Computed values

MoAsBr (P-6m2) / rVV10 / elastic tensor component C$_{33}$ 52.60 GPa / elastic tensor component C$_{44}$ 13.43 GPa
wurtzite BeTe / PBE (remark: doubtful: the cell isn't fully relaxed) / elastic tensor component C$_{33}$ 220.8 GPa / elastic tensor component C$_{44}$ 29.24 GPa
rhombohedral LaAlO$_{3}$ (R-3c) / PBE / elastic tensor component C$_{33}$ 378.0 GPa / elastic tensor component C$_{44}$ 92.10 GPa / Poisson's ratio (Voigt–Reuss–Hill average) 0.344 / polycrystalline P-wave velocity 6.439 km s⁻¹ / transverse elastic wave velocity in the polycrystal 3.141 km s⁻¹ / θ$_{D}$ from elastic constants 470.3 K [lab value: C33 = 411 GPa (Brillouin scattering and ultrasound), C44 = 121 GPa (Brillouin scattering and ultrasound)]
SnSiC2 (P63mc) / PBE / elastic tensor component C$_{33}$ 385.9 GPa / elastic tensor component C$_{44}$ 97.75 GPa
HfZrO$_{4}$ (I-4m2) / r²SCAN / elastic tensor component C$_{33}$ 232.4 GPa / elastic tensor component C$_{44}$ 24.28 GPa / Poisson's ratio (Voigt–Reuss–Hill average) 0.389 / polycrystalline P-wave velocity 6.214 km s⁻¹ / transverse elastic wave velocity in the polycrystal 2.646 km s⁻¹ / θ$_{D}$ from elastic constants 367.8 K
AgMg (R-3m) / PBEsol / elastic tensor component C$_{33}$ 142.1 GPa / elastic tensor component C$_{44}$ 24.85 GPa / Poisson's ratio (Voigt–Reuss–Hill average) 0.360 / polycrystalline P-wave velocity 4.028 km s⁻¹ / transverse elastic wave velocity in the polycrystal 1.885 km s⁻¹ / θ$_{D}$ from elastic constants 240.7 K
NbSiAs (P4/nmm) / PBEsol / elastic tensor component C$_{33}$ 338.0 GPa / elastic tensor component C$_{44}$ 74.72 GPa / Poisson's ratio (Voigt–Reuss–Hill average) 0.247 / polycrystalline P-wave velocity 6.639 km s⁻¹ / transverse elastic wave velocity in the polycrystal 3.846 km s⁻¹ / θ$_{D}$ from elastic constants 505.9 K
Al$_{2}$AsSb (P-4m2) / PBE / elastic tensor component C$_{33}$ 88.01 GPa / elastic tensor component C$_{44}$ 42.79 GPa / Poisson's ratio (Voigt–Reuss–Hill average) 0.252 / Vickers hardness H$_{V}$ from an empirical formula 5.110 GPa / polycrystalline P-wave velocity 5.118 km s⁻¹ / transverse elastic wave velocity in the polycrystal 2.945 km s⁻¹
hexagonal CdTe / PBEsol / elastic tensor component C$_{33}$ 71.32 GPa / elastic tensor component C$_{44}$ 11.80 GPa / Poisson's ratio (Voigt–Reuss–Hill average) 0.351 / polycrystalline P-wave velocity 3.218 km s⁻¹ / transverse elastic wave velocity in the polycrystal 1.540 km s⁻¹ / θ$_{D}$ from elastic constants 158.8 K [lab value: CdTe (sphalerite, F-43m): Debye temperature = 164 K (0 K); CdTe (zincblende, F-43m): Poisson's ratio = 0.41, longitudinal speed of sound = 3.35 km/s, transverse speed of sound = 1.7 km/s (300 K)]
ScBN2 (P4/mmm) / PBE / elastic tensor component C$_{33}$ 325.6 GPa / elastic tensor component C$_{44}$ 109.5 GPa
tetragonal ZrO$_{2}$ / PBEsol / elastic tensor component C$_{33}$ 311.6 GPa / elastic tensor component C$_{44}$ 34.25 GPa
Sr$_{5}$Cl$_{2}$Br$_{8}$ (P4/n) / PBEsol / elastic tensor component C$_{33}$ 35.53 GPa / elastic tensor component C$_{44}$ 14.14 GPa / Poisson's ratio (Voigt–Reuss–Hill average) 0.285 / polycrystalline P-wave velocity 3.374 km s⁻¹ / transverse elastic wave velocity in the polycrystal 1.849 km s⁻¹ / θ$_{D}$ from elastic constants 198.0 K